Computed values

compound; symmetry; case; functional; remark; result; measured
TiSn2SSe5; P3m1; +3% strain along [11-20], no Poisson relaxation; r2SCAN+D3(BJ); -; longest distance from Se to its first shell of neighbours 2.710 Å; -
Sn4C3Ge; P-4m2; -; DFT-PBEsol; -; bulk modulus 102 GPa; -
Cs2Ge2Cl3Br3; P4mm; -; DFT-PBE; -; mean electron effective mass 0.13 electron masses; -
In5GaP6; Pm; -; PET-OMat-S+D3(BJ) (machine-learned potential); -; bulk modulus 67 GPa; -
lead metastannate (PbSnO3); R32; -; DFT-PBE; -; "lowest optical phonon at the zone centre (negative if imaginary) 48.51 cm⁻¹; mean electronic relative permittivity 6.345; long-wavelength refractive index (mean over directions) 2.519"; -
silver ferrite (AgFeO2); Cmcm; uniaxial strain ∥ [100]: +3%; r2SCAN+rVV10; -; net magnetic moment 0.0 μB per atom; -
AuAg3In; R3m; (0001)-plane biaxial strain: -1.5%; DFT (r2SCAN); -; mean in-plane stress, positive in tension -1.638 GPa; -
Hg2Sn; Fm-3m; -; DFT (LDA); -; lowest optical phonon at the zone centre (negative if imaginary) 63.90 cm⁻¹; -
Hf2SnSiO8; I-4m2; -; DFT-PBEsol; doubtful; hole mass (harmonic mean over directions) 3.892 m_e; -
In3AlP2As2; Pm; -; DFT-PBEsol; -; formation energy -0.2 eV per atom; -
ordered HgTe0.5S0.5; R-3m; in the Pb2TeS lattice; DFT (LDA); -; "density of states within about 0.2 eV of the Fermi level 0.594 states/eV per atom; mean Fermi velocity 4.486 10⁵ m/s; elastic constant C12 15.85 GPa; elastic constant C33 42.56 GPa; elastic constant C44 5.12 GPa"; -
HfTi3N4; C2/m; -1% biaxial strain in the (100) plane; DFT (r2SCAN); -; computed band gap 0.0 eV; -
ScB3N4; Imm2; -; PBE+D3(BJ); -; density of states within about 0.2 eV of the Fermi level 0.191 states/eV per atom; -
InB3N4; P-43m; -; vdW-DF-cx; -; "shear modulus (Hill average) 150.1 GPa; Young's modulus (Hill average) 379.5 GPa; elastic constant C11 443.0 GPa; elastic constant C12 180.5 GPa; elastic constant C44 164.2 GPa"; -
Nb2Pb4C3Ge3; P3m1; -; DFT (r2SCAN); -; formation energy 0.7 eV per atom; -
Eu2Sn3Ge4; Cmce; -; PBE+U; -; largest spin moment on one atom 6.740 μB; -
yttrium orthoaluminate (YAlO3); Imma; uniaxial strain ∥ [001]: +0.75%; SevenNet-0 (machine-learned potential); -; "energy relative to the unstrained cell 0.560 meV/atom; uniaxial stress, positive in tension 2.266 GPa"; -
Nb4Al3C6; P6_3/mmc; in the Zr4Al3C6 lattice; DFT (r2SCAN); -; "mean distance to the nearest neighbour 2.164 Å; mean distance from the Nb site to its 6 nearest neighbours 2.361 Å"; -
NbMo3S8; Imm2; (001)-plane biaxial strain: -0.5%; PBE+D3(BJ); -; "energy relative to the unstrained cell 0.558 meV/atom; mean in-plane stress, positive in tension -0.760 GPa"; -
titanium disulfide (TiS2); P-3m1; (0001)-plane biaxial strain: +3%; LDA (VWN); -; computed band gap 0.0 eV; TiS2 (P-3m1): band gap = 0.3 eV (give or take 0.1, an indirect gap, at an unstated temperature, by angle-resolved photoemission, on a nearly stoichiometric sample)
cobalt(II) telluride (CoTe); P6_3/mmc; -; DFT (r2SCAN); -; volume 17 Å³ per atom; -
Ru2Si; P63/mmc; at 6 GPa; DFT (r2SCAN); -; "lattice constant a 4.129 Å; lattice constant c 5.242 Å; density 9.881 g/cm³; mean distance to the nearest neighbour 2.463 Å; mean distance from the Ru site to its first shell of neighbours 2.649 Å"; Ru2Si (Pnma) at ambient pressure: density = 9.749 g/cm³ (X-ray)
ScIn2P2As; P-6m2; -; DFT (LDA); doubtful: it includes the strain energy of another functional's geometry; formation energy -0.2 eV per atom; -
ordered Sc0.75Al0.25N; R-3m; +2% strain along [11-20], no Poisson relaxation; PET-OMAD-S (machine-learned potential); -; "energy relative to the unstrained cell 5.351 meV/atom; uniaxial stress, positive in tension 7.937 GPa"; -
Pb3PdVO6; R-3c; -; DFT (r2SCAN); -; largest spin moment on one atom 1.250 μB; -
Ta2Mo2Ge3Si5; Amm2; on the lattice of V2Mo2Ge3Si5; DFT (r2SCAN); -; density of states within about 0.4 eV of the Fermi level 0.250 states/eV per atom; -
Sr2TiRuO6; I4/m; -; SevenNet-0 (machine-learned potential); -; volume 12 Å³ per atom; -
NbTaSi2; P4/mmm; on the lattice of HfTaSi2; DFT-PBEsol; -; bulk modulus 134 GPa; -
Zr2Co2PSb; R3m; -; DFT-PBE; -; "lattice constant a 4.170 Å; lattice constant c 20.56 Å; density 7.290 g/cm³; mean distance to the nearest neighbour 2.464 Å; shortest distance from Sb to its first shell of neighbours 2.593 Å; longest distance from Sb to its first shell of neighbours 2.628 Å"; -
ZrMoN2; P-6m2; -; MACE-MPA-0 (machine-learned potential); -; volume 13 Å³ per atom; -
EuGeN2; Cmce; -; PBE+U; -; "lattice constant a 5.726 Å; lattice constant b 11.83 Å; lattice constant c 7.290 Å"; -
AgInBi; Imm2; +2% strain along [010], no Poisson relaxation; PBE+D3(BJ); -; "density of states within about 0.2 eV of the Fermi level 0.433 states/eV per atom; mean Fermi velocity 9.149 10⁵ m/s; uniaxial stress, positive in tension 1.311 GPa"; -